formula  symmetry  case  expt.  method  remark  result
PtNiCuAl3(110) surface  #99  slab thickness = 8.4 Å  -  r²SCAN  doubtful  work function 4.8 eV
SnGeH  -  ultrathin sheet  -  GGA-PBEsol  doubtful  work function 4.7 eV
Si3Ge9N16  P1  -  -  PW91  doubtful: it includes the strain energy of another functional's geometry  formation energy -0.3 eV per atom
Nb2O5  Pmmn  Cl substituting for O (next to 3 Nb), 10% Cl  undoped Nb2O5 (phase not stated): band gap = 3.41 eV  GGA-PBE  -  theoretical widest gap near the Fermi level 1.133 eV; theoretical gap between filled and empty levels 0.000 eV
ScGaN2  #166  -  -  r²SCAN  -  theoretical widest gap near the Fermi level 1.869 eV; theoretical gap between filled and empty levels 1.869 eV
Cs2AuCuO2  C2/m  Zn substituting for Cu, 1 in 6  -  GGA-PBEsol  doubtful: the moment doesn't fit the electron count, so bands are partly filled on this k-mesh  net spin moment of the cell 0.514 μB; largest spin moment on one atom 0.032 μB
NiAg3Cu4  #8  -  -  PW91  -  net magnetic moment 0.0 μB per atom
In2CO(11-20) surface  #187  slab thickness = 5.8 Å  -  PET-OMAD-S (machine-learned potential)  -  surface energy 0.9 J/m²
MnFeCo  #107  -  -  GGA-PBEsol  doubtful  density of states within about 0.4 eV of the Fermi level 1.441 states/eV per atom; spin polarisation near the Fermi level -13.73 %; largest spin moment on one atom 1.351 μB
SnS2  -  ultrathin sheet  -  HSE  -  electron affinity 4.9 eV
alpha-quartz-type CO2(0001) surface  -  slab thickness = 6.1 Å  -  GGA-PBEsol  -  mean distance to the nearest neighbour 1.319 Å; distance between the film's outermost nuclei 6.080 Å; shortest distance between two atoms 1.189 Å
GaAl5N6  #8  neutral N-site vacancy (site 3 of 6), 36-atom supercell  -  LDA  doubtful: the moment doesn't fit the electron count, so bands are partly filled on this k-mesh  net spin moment of the cell 0.760 μB; largest spin moment on one atom 0.038 μB
Si7C  #2  -  -  r2SCAN+rVV10  -  density of states within about 0.4 eV of the Fermi level 0.065 states/eV per atom
SnSiC2  #160  -  -  GGA-PBEsol  -  lattice constant a 3.323 Å; lattice constant c 16.38 Å; density 5.435 g/cm³; mean distance to the nearest neighbour 1.951 Å; mean distance from Sn to its 4 nearest neighbours 2.120 Å
Ag2NiSn  #129  -  -  MS2  -  density of states within about 0.2 eV of the Fermi level 0.424 states/eV per atom
monoclinic Ga2O3(100) surface  -  slab thickness = 11.8 Å  -  MACE-MPA-0 (machine-learned potential)  -  surface energy 0.4 J/m²
Na2HgO2  I4/mmm  (110) surface, 7.4 Å film  -  GGA-PBE  -  electron affinity 2.9 eV
GeBi2Te4  -  Ti substituting for Bi (site 2 of 2) in a sheet, 1 in 8  -  r²SCAN  -  largest spin moment on one atom 0.783 μB
HfTiSi2(010) surface  #26  slab thickness = 10.3 Å  -  LDA  -  work function 3.9 eV
InGaNAs(11-20) surface  #156  slab thickness = 3.7 Å  -  optB86b-vdW  doubtful: it includes the strain energy of another functional's geometry  surface energy 0.6 J/m²
1T-HfS2  #164  ultrathin sheet, 1 ML  -  MS2  -  electron affinity 5.2 eV
theta-Al2Cu  I4/mcm  Pt substituting for Cu, 12.5% Pt  -  LDA  -  density of states within about 0.4 eV of the Fermi level 0.351 states/eV per atom
PtCuAl  #46  -  -  RPBE  doubtful: it includes the strain energy of another functional's geometry  formation energy -0.4 eV per atom
double perovskite Ba2MgWO6  Fm-3m  neutral Ba vacancy, 30-atom cell  -  r2SCAN+rVV10  -  theoretical widest gap near the Fermi level 3.032 eV; theoretical gap between filled and empty levels 0.000 eV
GaAl2Sb3  P3m1  -  -  GGA-PBEsol  -  lattice constant a 4.350 Å; lattice constant c 10.65 Å; density 4.653 g/cm³; mean distance to the nearest neighbour 2.659 Å; shortest distance between two atoms 2.649 Å
TaNbVN3  #156  neutral N-site vacancy (next to 3 Nb and 3 Ta), 24-atom supercell  -  GGA-PBEsol  -  density of states within about 0.4 eV of the Fermi level 0.279 states/eV per atom
In2Te3  #8  -  In2Te3 (F-43m): volume = 35.18 Å³/atom (diffraction)  SevenNet-0+D3(BJ) (machine-learned potential)  -  volume 35 Å³ per atom
PtNi4Al5(110) surface  #123  slab thickness = 8.2 Å  -  r²SCAN  -  work function 4.8 eV
Hg3Zn2SeTe4  #160  -  -  Stillinger-Weber (force field)  -  elastic constant C44 15.67 GPa
InBAlAs3  #44  -  -  r²SCAN  -  theoretical band gap 0.5 eV
CaHfO2F2(11-20) surface  #160  slab thickness = 5.5 Å  -  GGA-PBEsol  -  mean distance to the nearest neighbour 2.046 Å; distance between the film's outermost nuclei 7.107 Å; shortest distance between two atoms 1.914 Å
InSn  P4/mmm  -  -  LDA  -  density of states within about 0.4 eV of the Fermi level 0.539 states/eV per atom